DFT results

Hf<sub>3</sub>TaNb<sub>2</sub>N<sub>6</sub> [P3m1] / MACE-MPA-0 (machine-learned potential) / heat of formation -1.4 eV/atom
BiSeCl [Pnma] / LDA (remark: doubtful: it includes the strain energy of another functional's geometry) / heat of formation -0.7 eV/atom
B20 PtAl / LDA (remark: doubtful: it includes the strain energy of another functional's geometry) / heat of formation -1.1 eV/atom; vs observed: formation enthalpy -199.9 kJ/mol (quoted from the de Boer and Pretorius compilations)
SrPbHfTiO<sub>6</sub> [I-4] / r²SCAN / heat of formation -3.1 eV/atom
Sr2CuO2I2 [I4/mmm] / LDA (remark: doubtful: it includes the strain energy of another functional's geometry) / heat of formation -2.1 eV/atom
alpha-CaH<sub>2</sub> / PBE / heat of formation -0.6 eV/atom; vs observed: formation enthalpy -189 kJ/mol (298.15 K)
Ba<sub>2</sub>TiSnO<sub>6</sub> [P4mm] / MACE-MPA-0 (machine-learned potential) / heat of formation -2.8 eV/atom
RuRhAl<sub>2</sub> [P4/mmm] / PBEsol / heat of formation -0.9 eV/atom
HfZrN<sub>2</sub> [P4/mmm] / PBE (remark: doubtful: it includes the strain energy of another functional's geometry) / heat of formation -1.9 eV/atom
Ge<sub>6</sub>As<sub>5</sub>P, freestanding sheet / revPBE / heat of formation 0.0 eV/atom
ScTaO<sub>4</sub> [C2/m] / SevenNet-0 (machine-learned potential) / heat of formation -3.2 eV/atom
TiNbB2 [Amm2] / PBE / heat of formation -0.8 eV/atom
BaCaZrTiO<sub>6</sub> [F-43m] / r²SCAN / heat of formation -3.5 eV/atom
Li<sub>2</sub>CaAg<sub>3</sub> [P-3m1] / PBE / heat of formation -0.2 eV/atom
YNi2Rh3 [Cmmm] / PBEsol / heat of formation -0.3 eV/atom
NiSi [Pmmn] / vdW-DF2 (remark: doubtful: it includes the strain energy of another functional's geometry) / heat of formation -0.1 eV/atom; vs observed: NiSi (Pnma): formation enthalpy -20.5 kcal/mol (298 K)
Ta<sub>3</sub>Al<sub>3</sub>C<sub>5</sub> [Cm] / MACE-MPA-0 (machine-learned potential) / heat of formation -0.2 eV/atom
Cs<sub>2</sub>Mg<sub>2</sub>Br<sub>3</sub>I<sub>3</sub> [Pm] / MACE-MPA-0 (machine-learned potential) / heat of formation -1.6 eV/atom
MgZnGe<sub>2</sub>O<sub>6</sub> [C2/c] / PBE / heat of formation -1.9 eV/atom
Ga<sub>2</sub>Al<sub>3</sub>P<sub>3</sub>As<sub>2</sub> [R3m] / PBE / heat of formation -0.5 eV/atom
Ni2B [I4/mcm] / PBE+rVV10L (remark: doubtful: it includes the strain energy of another functional's geometry) / heat of formation -0.3 eV/atom; vs observed: formation enthalpy -63.8 kJ/mol (tetragonal, 298 K)
ZrTa<sub>2</sub>Ga<sub>9</sub> [C2/m] / PBEsol / heat of formation -0.3 eV/atom
CoNiGe<sub>2</sub>Si<sub>2</sub> [R3m] / PBEsol / heat of formation -0.3 eV/atom
Mo6C5 [C2/m] / PBE / heat of formation 0.0 eV/atom
TiWRu<sub>2</sub> [P4/mmm] / PBEsol / heat of formation -0.3 eV/atom
TiTaCoAl<sub>3</sub> [Amm2] / LDA (remark: doubtful: it includes the strain energy of another functional's geometry) / heat of formation -0.4 eV/atom
Zn6SeS2Te3 [P31m] / PBEsol / heat of formation -0.5 eV/atom
In<sub>4</sub>Ga<sub>2</sub>P<sub>3</sub>As<sub>3</sub> [Cm] / LDA / heat of formation -0.3 eV/atom
YNbO<sub>4</sub> [P2/c] / PBEsol / heat of formation -3.3 eV/atom
YScTaNbO<sub>8</sub> [P2] / PBE / heat of formation -3.2 eV/atom
P<sub>2</sub>TaNbO<sub>8</sub> [Immm] / PBE / heat of formation -2.0 eV/atom
Ga<sub>5</sub>P<sub>3</sub>As<sub>2</sub> [R3m] / PBE / heat of formation -0.4 eV/atom